{"compound": "monoclinic Be2Sn2P3Sb", "space_group": "C2, #5", "method": "PBEsol", "cell volume per atom [Å³/atom]": 21.3}
{"compound": "hexagonal Y2NiGe3", "space_group": "P6/mmm, #191", "method": "PBEsol", "cell volume per atom [Å³/atom]": 19.1}
{"compound": "tetragonal Ti5W4Ir", "space_group": "P4/mmm, #123", "method": "HSE06", "cell volume per atom [Å³/atom]": 15.5}
{"compound": "Cu3Au-type VPt3", "system": "(001) plane strained biaxially by +1%", "measured": "unstrained VPt3 (Pm-3m): volume = 14.59 Å³/atom (diffraction)", "method": "PBEsol", "cell volume per atom [Å³/atom]": 14.6}
{"compound": "cubic BaZrIrAl", "space_group": "F-43m, #216", "method": "rSCAN", "cell volume per atom [Å³/atom]": 20.9}
{"compound": "monoclinic Rh6Pt", "space_group": "C2/m, #12", "method": "MS1", "cell volume per atom [Å³/atom]": 13.8}
{"compound": "tetragonal Mg4RuAu3", "space_group": "P4/mmm, #123", "method": "r2SCAN", "cell volume per atom [Å³/atom]": 16.7}
{"compound": "tetragonal Rb2SBr4", "space_group": "I4/mmm, #139", "method": "rMS-RPBEl", "cell volume per atom [Å³/atom]": 44.9}
{"compound": "tetragonal germanium disulfide (GeS2)", "space_group": "P4_2/nmc, #137", "system": "at 1 gigapascals", "measured": "GeS2 (I-42d) at ambient pressure: volume = 22.88 Å³/atom (diffraction)", "method": "rVV10", "cell volume per atom [Å³/atom]": 22.0}
{"compound": "Al3B5N5Sb3", "space_group": "P3m1", "method": "rev-vdW-DF2", "cell volume per atom [Å³/atom]": 12.2}
{"compound": "Cd4IrAuIn2", "space_group": "P-6m2", "method": "r2SCAN+SOC", "cell volume per atom [Å³/atom]": 20.7}
{"compound": "orthorhombic HfRuGe", "space_group": "Pnma, #62", "system": "(100) plane strained biaxially by -0.5%", "method": "SevenNet-l3i5 (machine-learned potential)", "cell volume per atom [Å³/atom]": 16.7}
{"compound": "orthorhombic ordered Hf0.5Zr0.5N", "space_group": "Pmmn, #59", "method": "r2SCAN", "cell volume per atom [Å³/atom]": 11.8}
{"compound": "orthorhombic Zr2Fe8SiGe3", "space_group": "Amm2, #38", "system": "moments aligned ferromagnetically", "method": "PBEsol", "cell volume per atom [Å³/atom]": 12.8}
{"compound": "tetragonal Ba2TiSnO6", "space_group": "P4/mmm, #123", "system": "67% unlike-species pairs, P4/mmm ordering", "method": "PBEsol", "cell volume per atom [Å³/atom]": 13.3}
{"compound": "rhombohedral Sr2CoGe", "space_group": "R3m, #160", "method": "HSE06", "cell volume per atom [Å³/atom]": 31.2}
{"compound": "tetragonal Pt3Ni3VSi2", "space_group": "I-4m2, #119", "system": "at 6 gigapascals", "method": "r2SCAN", "cell volume per atom [Å³/atom]": 13.9}
{"compound": "Lu5Se4S", "space_group": "I4/mmm", "method": "PET-OMAD-S (machine-learned potential)", "cell volume per atom [Å³/atom]": 21.3}
{"compound": "In2Ga2B4AsP7", "space_group": "P1", "system": "P1 order with 25% unlike pairs", "method": "HSE06", "cell volume per atom [Å³/atom]": 16.8}
{"compound": "tetragonal CrRh12Zn3", "space_group": "P4/mmm, #123", "method": "PBEsol", "cell volume per atom [Å³/atom]": 13.3}
{"compound": "rhombohedral RbTaBr6", "space_group": "R-3m, #166", "method": "PBEsol", "cell volume per atom [Å³/atom]": 33.8}
{"compound": "monoclinic C11H7N", "space_group": "P2_1, #4", "measured": "volume = 10.20 Å³/atom (100 K, diffraction)", "method": "r2SCAN+D3(BJ)", "cell volume per atom [Å³/atom]": 9.8}
{"compound": "Co4Al3Si", "space_group": "P4/mmm", "method": "PET-OMat-S (machine-learned potential)", "cell volume per atom [Å³/atom]": 11.4}
{"compound": "orthorhombic Ti2Ni3", "space_group": "Cmcm, #63", "system": "uniaxial strain ε = +2% along [100]", "method": "MACE-MPA-0 (machine-learned potential)", "cell volume per atom [Å³/atom]": 13.0}
{"compound": "triclinic C46H26Br6N8O12", "space_group": "P-1, #2", "system": "at 3 gigapascals", "method": "HSE06+D3(BJ)", "cell volume per atom [Å³/atom]": 9.9}
{"compound": "trigonal ZrTaNb", "space_group": "P3m1, #156", "system": "(0001) plane strained biaxially by -3.6%", "method": "SevenNet-0 (machine-learned potential)", "cell volume per atom [Å³/atom]": 19.0}
{"compound": "Fe6Cu3PdNi2", "space_group": "P4/mmm", "system": "-1.5% biaxial strain in the (001) plane", "method": "PBEsol", "cell volume per atom [Å³/atom]": 11.3}
{"compound": "ZrAu3", "space_group": "Pmmn", "system": "-1.5% biaxial strain in the (010) plane", "method": "PBEsol", "cell volume per atom [Å³/atom]": 17.6}
{"compound": "tetragonal MgCd2WN4", "space_group": "I-42m, #121", "method": "PBEsol", "cell volume per atom [Å³/atom]": 14.4}
{"compound": "TaPt", "space_group": "Pm-3m", "method": "MACE-MPA-0 (machine-learned potential)", "cell volume per atom [Å³/atom]": 17.1}
{"compound": "monoclinic Fe8Al2Si", "space_group": "C2/m, #12", "system": "moments aligned ferromagnetically", "method": "PBEsol", "cell volume per atom [Å³/atom]": 10.9}
{"compound": "tetragonal Ta3Co2Cu", "space_group": "P4/mmm, #123", "method": "EAM (force field)", "remark": "doubtful: it relaxed to a cell whose proportions differ from the given one's by over 8%", "cell volume per atom [Å³/atom]": 14.0}